Ag in Fm-3m, +0.75% biaxial strain in the (001) plane
functional: LDA
density of states within about 0.2 eV of the Fermi energy: 0.251 states/eV per atom
Fermi velocity averaged over the Fermi surface: 14.74 10⁵ m/s
orientationally averaged unscreened plasma frequency: 9.439 eV
in-plane Drude plasma frequency: 9.438 eV
ħω_p,c: 9.440 eV
bulk resistivity × MFP, directional mean: 8.216 10⁻¹⁶ Ω m²
measured: unstrained Ag (Fm-3m): plasma energy = 9.01 eV, plasma energy = 9.1 eV (Drude, interband term separate), plasma energy = 9.17 eV (Drude fit to measured dielectric function)

Sc2Si in P63/mmc, on the lattice of Sc2Al
functional: r2SCAN
density of states within about 0.2 eV of the Fermi energy: 1.314 states/eV per atom

ordered Nb0.5Ta0.5Mo in Fm-3m
functional: revPBE
density of states within about 0.2 eV of the Fermi energy: 0.589 states/eV per atom

C15 Rh2Sr
functional: WC
density of states within about 0.2 eV of the Fermi energy: 1.129 states/eV per atom

Nb3Ir in Pm-3n
functional: LDA
density of states within about 0.2 eV of the Fermi energy: 0.673 states/eV per atom

hcp K
functional: PBEsol
density of states within about 0.2 eV of the Fermi energy: 0.746 states/eV per atom
Fermi velocity averaged over the Fermi surface: 7.899 10⁵ m/s
orientationally averaged unscreened plasma frequency: 4.233 eV
in-plane Drude plasma frequency: 4.240 eV
ħω_p,c: 4.220 eV
bulk resistivity × MFP, directional mean: 21.68 10⁻¹⁶ Ω m²
measured: K (Im-3m): plasma energy = 3.94 eV (from optical plasma edge, core polarisation neglected), plasma energy = 3.9 eV

B2 W0.5Mo0.5 in Pm-3m
functional: LDA
density of states within about 0.2 eV of the Fermi energy: 0.524 states/eV per atom
Fermi velocity averaged over the Fermi surface: 6.560 10⁵ m/s
G_VRH: 146.7 GPa
Young's modulus (Voigt–Reuss–Hill average): 380.9 GPa
elastic constant C11: 546.1 GPa
elastic constant C12: 199.3 GPa

kotulskite (PdTe) in P63/mmc, biaxial ε_∥ = -0.75%, (0001) plane
functional: PBEsol
density of states within about 0.2 eV of the Fermi energy: 0.484 states/eV per atom
Fermi velocity averaged over the Fermi surface: 5.991 10⁵ m/s
elastic strain energy: 1.282 meV atom⁻¹
⟨σ_∥⟩ (tension positive): -1.357 GPa

MoTa3 in P4/mmm
functional: AM05
density of states within about 0.2 eV of the Fermi energy: 1.085 states/eV per atom
Fermi velocity averaged over the Fermi surface: 5.567 10⁵ m/s

hexagonal TiB2, +2% biaxial (0001) strain at constant perpendicular cell length
functional: r2SCAN
density of states within about 0.2 eV of the Fermi energy: 0.130 states/eV per atom
orientationally averaged unscreened plasma frequency: 3.406 eV
in-plane Drude plasma frequency: 3.487 eV
ħω_p,c: 3.237 eV
bulk resistivity × MFP, directional mean: 25.40 10⁻¹⁶ Ω m²
ρλ perpendicular to the c-axis: 24.11 10⁻¹⁶ Ω m²

Ru2AlTi in P4/mmm
functional: PBEsol
density of states within about 0.2 eV of the Fermi energy: 0.627 states/eV per atom
Fermi velocity averaged over the Fermi surface: 3.874 10⁵ m/s
orientationally averaged unscreened plasma frequency: 5.153 eV
in-plane Drude plasma frequency: 5.372 eV
ħω_p,c: 4.684 eV
bulk resistivity × MFP, directional mean: 9.733 10⁻¹⁶ Ω m²

ScCd in Pm-3m, on the lattice of AgCd
functional: PBEsol
density of states within about 0.2 eV of the Fermi energy: 1.102 states/eV per atom
Fermi velocity averaged over the Fermi surface: 3.108 10⁵ m/s
G_VRH: 48.58 GPa
Young's modulus (Voigt–Reuss–Hill average): 131.1 GPa
elastic constant C11: 166.8 GPa
elastic constant C12: 133.6 GPa

TaTi2ZrN4 in P4mm
functional: revPBE
density of states within about 0.2 eV of the Fermi energy: 0.419 states/eV per atom

PdHf2 in I4/mmm, at the lattice parameters of Hf2Au
functional: PBE
density of states within about 0.2 eV of the Fermi energy: 0.782 states/eV per atom
Fermi velocity averaged over the Fermi surface: 3.816 10⁵ m/s

HfTiCAs in P4/mmm
functional: r2SCAN
density of states within about 0.2 eV of the Fermi energy: 0.396 states/eV per atom
Fermi velocity averaged over the Fermi surface: 5.676 10⁵ m/s
G_VRH: 108.0 GPa
Young's modulus (Voigt–Reuss–Hill average): 265.1 GPa
elastic constant C11: 282.6 GPa
elastic constant C12: 119.4 GPa

AlRuTi2 in P4/mmm, at the lattice parameters of Ti2RuCu
functional: LDA
density of states within about 0.2 eV of the Fermi energy: 0.867 states/eV per atom
Fermi velocity averaged over the Fermi surface: 2.619 10⁵ m/s

GaNi in Pm-3m, at the lattice parameters of RuGa
functional: LDA
density of states within about 0.2 eV of the Fermi energy: 0.531 states/eV per atom
Fermi velocity averaged over the Fermi surface: 6.193 10⁵ m/s
largest atomic spin magnetic moment: 0.000 Bohr magnetons

BaB2H2 in P-3m1
functional: PBE
density of states within about 0.2 eV of the Fermi energy: 0.045 states/eV per atom

B2 AlCo in Pm-3m
functional: PBEsol
density of states within about 0.2 eV of the Fermi energy: 0.420 states/eV per atom
Fermi velocity averaged over the Fermi surface: 3.210 10⁵ m/s
orientationally averaged unscreened plasma frequency: 4.028 eV
bulk resistivity × MFP, directional mean: 17.07 10⁻¹⁶ Ω m²

IrSe2 in P42/mnm
functional: PBEsol
density of states within about 0.2 eV of the Fermi energy: 1.093 states/eV per atom

Li2F in P-3m1
functional: AM05
density of states within about 0.2 eV of the Fermi energy: 0.135 states/eV per atom

Ca3SiN in Pm-3m
functional: vdW-DF-C09
density of states within about 0.2 eV of the Fermi energy: 0.752 states/eV per atom

cubic LaH2
functional: r2SCAN
density of states within about 0.2 eV of the Fermi energy: 0.304 states/eV per atom
Fermi velocity averaged over the Fermi surface: 5.342 10⁵ m/s
orientationally averaged unscreened plasma frequency: 3.970 eV
bulk resistivity × MFP, directional mean: 17.36 10⁻¹⁶ Ω m²
measured: LaH2 (Fm-3m): plasma energy = 3.88 eV (film, ellipsometry)

ordered Ti0.25Zr0.75N in P4/mmm
functional: r2SCAN
density of states within about 0.2 eV of the Fermi energy: 0.363 states/eV per atom